DFT results

In the lab, bulk NaI (Fm-3m) shows an optical gap of 5.6 eV (lowest absorption peak). Calculations on the (110) surface plane of NaCl-type NaI (thickness t = 11.3 Å) with TPSS yield a computed E_gap of 3.5 eV.

With r2SCAN, we obtain for the (11-20) surface plane of InAl2N3 (P3m1) (thickness t = 9.8 Å) a computed E_gap of 1.5 eV.